DFT results

PET-OMat-S (machine-learned potential) predicts that Ni3AgN (Pm-3m) has an elastic modulus C44 of 54.91 GPa, a highest Γ-point phonon frequency of the simulation cell of 539.4 cm^-1, a ν (Hill average) of 0.347, a speed of sound (longitudinal, polycrystalline) of 5.519 km/s, a transverse elastic wave velocity in the polycrystal of 2.668 km/s and a θD from elastic constants of 399.7 K.
EAM (force field) gives NiCu2Al (R3m) (remark: doubtful: it relaxed to a cell whose proportions differ from the given one's by over 8%) an elastic modulus C44 of 21.99 GPa, a ν (Hill average) of 0.344, a speed of sound (longitudinal, polycrystalline) of 4.050 km/s, a transverse elastic wave velocity in the polycrystal of 1.977 km/s and a θD from elastic constants of 282.9 K.
PET-OMat-S (machine-learned potential) gives In2Mn2N3Cl3 (P-6m2) an elastic modulus C44 of 14.16 GPa.
PET-OMAD-S (machine-learned potential) predicts that Hg2ZnCd3SSe5 (P3m1) has an elastic modulus C44 of 13.71 GPa, a ν (Hill average) of 0.371, a speed of sound (longitudinal, polycrystalline) of 3.388 km/s, a transverse elastic wave velocity in the polycrystal of 1.536 km/s and a θD from elastic constants of 172.2 K.
GFN1-xTB (tight binding) predicts that B3AlP4 (P-4m2) has an elastic modulus C44 of 87.26 GPa, a ν (Hill average) of 0.235, an estimated Vickers hardness (empirical correlation) of 12.40 GPa, a speed of sound (longitudinal, polycrystalline) of 9.382 km/s, a transverse elastic wave velocity in the polycrystal of 5.524 km/s and a θD from elastic constants of 753.8 K.
PBEsol gives zinc germanium nitride (P3m1) an elastic modulus C44 of 66.39 GPa, a ν (Hill average) of 0.286, a speed of sound (longitudinal, polycrystalline) of 6.691 km/s, a transverse elastic wave velocity in the polycrystal of 3.660 km/s and a θD from elastic constants of 537.9 K.
PET-OMat-S (machine-learned potential) predicts that BaLi2 (P6/mmm) has an elastic modulus C44 of 8.92 GPa, a ν (Hill average) of 0.291, a speed of sound (longitudinal, polycrystalline) of 2.643 km/s, a transverse elastic wave velocity in the polycrystal of 1.436 km/s and a θD from elastic constants of 142.4 K.
MACE-MPA-0 (machine-learned potential) predicts that Mg5SeTe4 (R3m) has an elastic modulus C44 of 10.57 GPa.
SevenNet-0 (machine-learned potential) gives PbSiGe2 (R3m) (remark: doubtful: it relaxed to a cell whose proportions differ from the given one's by over 8%) an elastic modulus C44 of 8.27 GPa, a ν (Hill average) of 0.400, a speed of sound (longitudinal, polycrystalline) of 3.041 km/s, a transverse elastic wave velocity in the polycrystal of 1.244 km/s and a θD from elastic constants of 138.6 K.
rigid-ion Morse (force field) gives CrFe3O6 (R3) an elastic modulus C44 of 122.7 GPa, a ν (Hill average) of 0.289, a speed of sound (longitudinal, polycrystalline) of 8.367 km/s, a transverse elastic wave velocity in the polycrystal of 4.556 km/s and a θD from elastic constants of 712.2 K.
SevenNet-0 (machine-learned potential) predicts that wurtzite InN (P63mc) has an elastic modulus C44 of 42.63 GPa, a ν (Hill average) of 0.316, an estimated Vickers hardness (empirical correlation) of 7.228 GPa, a speed of sound (longitudinal, polycrystalline) of 5.168 km/s, a transverse elastic wave velocity in the polycrystal of 2.683 km/s and a θD from elastic constants of 354.1 K. In experiments on it, the Vickers hardness is 11.2 GPa and the Debye temperature is 660 K (calorimetric, fit over narrow temperature range, heat capacity Debye fit). In experiments on InN (P63mc), the C44 is 55 GPa (film, grazing-incidence inelastic x-ray scattering).
MACE-MPA-0 (machine-learned potential) gives CsGeI3 (R3m) an elastic modulus C44 of 6.42 GPa, a ν (Hill average) of 0.279, a speed of sound (longitudinal, polycrystalline) of 2.134 km/s, a transverse elastic wave velocity in the polycrystal of 1.180 km/s and a θD from elastic constants of 109.2 K.